DFT results

## LaGaGe2O7 (P21/c)
hybrid DFT (HSE06) results
calculated VBM–CBM gap: 4.94 eV

## O3 Sc1 Tb1 (No. 62)
GW (G0W0 from r²SCAN) results
remark: 4f levels left out
calculated VBM–CBM gap: 7.16 eV
expt.: O3 Sc1 Tb1 (Pnma): band gap 5.61 eV (film, ellipsometry)

## C12H22O2 (P21)
r²SCAN+rVV10 results
calculated VBM–CBM gap: 5.03 eV

## F7 Sr1 Zn2 (No. 65)
hybrid DFT (HSE06) results
calculated VBM–CBM gap: 0.00 eV